Computed values

At the r2SCAN meta-GGA level, Zr6Fe2N in P21/c shows an enthalpy of formation of -0.43 eV per atom.

According to r2SCAN meta-GGA, HfZr8 in I4/mmm has an enthalpy of formation of 0.07 eV per atom.

At the r2SCAN shifted to the HSE06 gap level, Cr2VS4 in C2/m shows a long-wavelength refractive index of 3.15, an electronic contribution to the dielectric constant of 9.95, a refractive index at 589 nm of 4.17, a Δn (long-wavelength limit) of 0.149, a double refraction for 589 nm light of 0.689 and a direct absorption onset at α = 1 μm⁻¹ of 1.80 eV.

At the r2SCAN+U level, RbCo2F6 (rubidium cobalt fluoride) in C2/m shows a valence-band separation E_v1 − E_v2 within the VBM spin channel of 0.03 eV.

According to r2SCAN+rVV10, SrAg2Sb2 (strontium silver antimonide) in I4/mmm has an unscreened free-carrier plasma energy ħω_p of 3.56 eV, a lowest unscreened intraband plasma energy over electric-field directions of 3.41 eV, a lowest plasmon frequency of 10.82 eV, a fraction of incident sunlight absorbed by an opaque specimen of 55 %, a visible transmittance T_vis at a film thickness of 10 nm of 41 % and a width of the photon-energy range with hyperbolic dispersion of 0.00 eV.

At the r2SCAN meta-GGA level, intermetallic MnNiRhIn in F-43m shows an average QTAIM charge of Mn of 0.74 e, an average QTAIM charge of Ni of -0.29 e, an average QTAIM charge of Rh of -0.93 e and an average QTAIM charge of In of 0.48 e.

According to r2SCAN+U, RaFe2(PO4)2 in P-1 has an average volume per atom of 12.9 Å³ per atom.

At the r2SCAN+U level, Fe5O2F8 in P21 shows a modulus of rigidity (G) of 42.1 GPa, a Young's modulus E of 113 GPa, a Poisson's ratio ν of 0.34, a mass density of 4.38 g/cm^3, a bulk modulus of elasticity of 119 GPa and a universal anisotropy index A^U of 1.3.

At the r2SCAN meta-GGA level, intermetallic SmMgIn in P-62m shows a compression modulus of 56 GPa.

According to r2SCAN meta-GGA, BaCdGe (barium cadmium germanide) in P63/mmc has an average volume per atom of 30.6 Å³ per atom. When BaCdGe (P63/mmc) is measured, the volume is 29.99 Å³/atom (diffraction).

According to r2SCAN+U, Rb2LiPuCl6 in Fm-3m has a magnetization of 0.20 T.

According to r2SCAN meta-GGA, intermetallic Ca2Au3Zn6 in P-62m has a Bader volume averaged over Ca sites of 13.9 Å^3, a Bader volume averaged over Au sites of 28.4 Å^3 and a Bader volume averaged over Zn sites of 16.4 Å^3.

At the HSE06 hybrid DFT level, AlBaSbSe4 in P21/m shows a calculated E_g of 2.42 eV.

According to r2SCAN+rVV10, ordered K0.5Na0.5GaBr4 in R-3 has a Bader volume averaged over K sites of 25.2 Å^3, a Bader volume averaged over Na sites of 9.8 Å^3, a Bader volume averaged over Ga sites of 12.6 Å^3 and a Bader volume averaged over Br sites of 39.2 Å^3.

According to r2SCAN meta-GGA, V4AlSn in P4/mmm has a V 3d PDOS per atom integrated over occupied states of 4.0, a V 3d-band center vs. E_F (occupied states) of -1.25 eV, an Al 3p PDOS per atom integrated over occupied states of 2.5, an Al 3p-band center vs. E_F (occupied states) of -2.63 eV, a Sn 5s PDOS per atom integrated over occupied states of 1.4 and a Sn 5s-band center vs. E_F (occupied states) of -8.23 eV.

According to r2SCAN meta-GGA, intermetallic CaPt4Tl in F-43m has a R at λ = 450 nm of 59 %, a R at λ = 550 nm of 59 %, a R at λ = 633 nm of 58 % and a R at λ = 650 nm of 57 %.